DFT results

When EuKGeS₄ (No. 4) is calculated with PBE, the cell volume per atom is 27.3 Å3/atom. Measurements on it find a volume of 25.33 Å³/atom (167 K, diffraction). We ran r2SCAN, at 300 K with vibrations on pyrite iron(II) disulfide and found that its cell volume per atom is 13.3 Å3/atom. In experiments on it, the volume is 13.24 Å³/atom (diffraction). We ran optB88-vdW on AgPdI₃O₉ (No. 2) and found that its cell volume per atom is 15.6 Å3/atom. Experimentally, AgPdI3O9 (P-1) has a volume of 15.61 Å³/atom (173 K, diffraction). We ran r²SCAN on cohenite (iron carbide) and found that its cell volume per atom is 9.6 Å3/atom. In experiments on it, the volume is 9.67 Å³/atom (120 K, diffraction). When chromic sulfate (No. 148) is calculated with AM05, the cell volume per atom is 12.6 Å3/atom. Experiment gives it a volume of 12.30 Å³/atom (diffraction). We ran r2SCAN0 on VRu₂Si (No. 225) and found that its cell volume per atom is 12.6 Å3/atom. We ran r2SCAN+U on O'3-sodium nickel oxide and found that its cell volume per atom is 9.8 Å3/atom. As measured, it has a volume of 9.98 Å³/atom (diffraction). We ran PBE0 on alpha-aluminum oxide and found that its cell volume per atom is 8.5 Å3/atom. Experiment gives it a volume of 8.47 Å³/atom (diffraction). We ran RPBE on PbAlO₄B (No. 62) and found that its cell volume per atom is 12.6 Å3/atom. Measurements on it find a volume of 11.33 Å³/atom (diffraction). When calcite-type vanadium borate is calculated with B3LYP, the cell volume per atom is 9.2 Å3/atom. In the lab, VBO3 (R-3c) shows a volume of 8.64 Å³/atom (diffraction). We ran vdW-DF2 on Pb₄B₂O₁₀S (No. 14) and found that its cell volume per atom is 15.9 Å3/atom. Measurements on it find a volume of 14.55 Å³/atom (294 K, diffraction). We ran OFR2 on alpha-Sn (Fd-3m) and found that its cell volume per atom is 34.7 Å3/atom. As measured, it has a volume of 34.19 Å³/atom (diffraction). When vanadium(III) chloride (No. 148) is calculated with vdW-DF-cx, the cell volume per atom is 22.1 Å3/atom. Measurements on it find a volume of 22.62 Å³/atom (diffraction). We ran PBEsol on NiLa (No. 63) and found that its cell volume per atom is 21.7 Å3/atom. When rock-salt praseodymium arsenide is calculated with optB88-vdW, the cell volume per atom is 28.1 Å3/atom. In experiments on it, the volume is 26.96 Å³/atom (diffraction). When niobium pentaiodide (No. 2) is calculated with r2SCAN+D4, the cell volume per atom is 39.8 Å3/atom. Experiment gives NbI5 (P-1) a volume of 37.95 Å³/atom (diffraction). We ran optB88-vdW on ZnTmCsTe₃ (No. 63) and found that its cell volume per atom is 35.4 Å3/atom. In the lab, it shows a volume of 34.86 Å³/atom (153 K, diffraction). When farringtonite Mg3(PO4)2 (P21/c) is calculated with optB86b-vdW, the cell volume per atom is 12.3 Å3/atom. Experimentally, it has a volume of 12.24 Å³/atom (296 K, diffraction). When zinc-blende manganese(II) sulfide is calculated with PBE+U, the cell volume per atom is 23.1 Å3/atom. Experimentally, it has a volume of 21.95 Å³/atom (diffraction). When cadmium tetraphosphide (No. 14) is calculated with PBE0, the cell volume per atom is 20.6 Å3/atom. As measured, it has a volume of 20.67 Å³/atom (diffraction). When spinel ZnGa2O4 (Fd-3m) is calculated with B3LYP, the cell volume per atom is 10.6 Å3/atom. We ran vdW-DF2 on β-selenium tetrachloride and found that its cell volume per atom is 28.8 Å3/atom. In experiments on it, the volume is 27.18 Å³/atom (diffraction). When beta-strontium cyanamide is calculated with rev-vdW-DF2, the cell volume per atom is 17.1 Å3/atom. As measured, it has a volume of 17.12 Å³/atom (293 K, diffraction). We ran r2SCAN+D3 on indium antimonide and found that its cell volume per atom is 34.7 Å3/atom. Measurements on InSb (F-43m) find a volume of 34.12 Å³/atom (diffraction). We ran PBE+D3 on FeBaF₄ (No. 36) and found that its cell volume per atom is 15.4 Å3/atom. In experiments on FeBaF4 (Cmc21), the volume is 15.33 Å³/atom (diffraction). We ran MS2 on tungsten oxytetrafluoride (No. 2) and found that its cell volume per atom is 16.4 Å3/atom. In the lab, WOF4 (C2/m) shows a volume of 14.86 Å³/atom (diffraction). When wolframite-type MgMoO4 (P2/c) is calculated with revPBE, the cell volume per atom is 11.5 Å3/atom. In the lab, MgMoO4 (C2/m) shows a volume of 13.23 Å³/atom (293 K, diffraction). When TaPbSe₂ (No. 187) is calculated with r2SCAN0, the cell volume per atom is 24.1 Å3/atom. In experiments on it, the volume is 23.96 Å³/atom (diffraction). When NaAsS2 (P21/c) is calculated with LDA, the cell volume per atom is 21.1 Å3/atom. Measurements on it find a volume of 23.00 Å³/atom (diffraction). We ran PBE on Cd₃Cs₂Te₄ (No. 72) and found that its cell volume per atom is 40.7 Å3/atom. Experimentally, it has a volume of 37.08 Å³/atom (diffraction). When cuprostibite (dicopper antimonide) is calculated with vdW-DF2, the cell volume per atom is 18.9 Å3/atom. In experiments on it, the volume is 16.28 Å³/atom (diffraction). When Ni2TaAl (Fm-3m) is calculated with AM05, the cell volume per atom is 12.9 Å3/atom.